Simulation summary

orthorhombic SnSi₅Ge₆ (No. 25)
functional: PBE0@PBE
remark: doubtful: the step to a band edge, which was taken from another method's bands, may not hold here
theoretical electronic band gap: 1.40 eV

tetragonal BaCo₂Bi₂O (barium cobalt bismuth oxide) (No. 123), ε_biax = -2.25% in the (001) plane, all other strains zero
functional: PBE
theoretical electronic band gap: 0.00 eV

trigonal In₆As₅Sb (No. 156), under biaxial strain of -1.5% in the (112̄0) plane
functional: PBEsol
theoretical electronic band gap: 0.00 eV

trigonal TiPBr (No. 156)
functional: PBE
theoretical electronic band gap: 1.11 eV

hexagonal lithium zinc antimonide (No. 186), under uniaxial strain of +1.2% in the [010] direction
functional: HSE06@PBE
theoretical electronic band gap: 0.84 eV

1T-stannic selenide, under uniaxial strain of +2.25% in the [112̄0] direction
functional: HSE06
theoretical electronic band gap: 0.66 eV
measured: unstrained SnSe2 (P-3m1): band gap = 1.2 eV (300 K, optical absorption)

monoclinic GaInSTe (No. 6), under biaxial strain of +0.8% in the (001) plane
functional: HSE06@PBE
theoretical electronic band gap: 1.49 eV

monoclinic Pt₂PdNiGe₄ (platinum palladium nickel germanide) (No. 6)
functional: WC
theoretical electronic band gap: 0.00 eV

tetragonal chromium(III) nitride (No. 139), under uniaxial strain of -2.4% in the [110] direction
functional: revPBE
theoretical electronic band gap: 0.00 eV

w-boron nitride, under biaxial strain of +0.5% in the (101̄0) plane
functional: GW (G0W0 from PBE)
theoretical electronic band gap: 6.79 eV
measured: unstrained BN (phase not stated): band gap = 6.0 eV (indirect)

monoclinic Sn₂GeSi₇ (No. 8), under biaxial strain of +1% in the (010) plane
functional: HSE06@PBE
theoretical electronic band gap: 0.77 eV

cubic ZnCd₃O₄ (zinc cadmium oxide) (No. 215), under uniaxial strain of +0.75% in the [001] direction
functional: r2SCAN+D4
theoretical electronic band gap: 0.17 eV
measured: unstrained ZnCd3O4 (alloy, Fm-3m): optical gap = 2.8 eV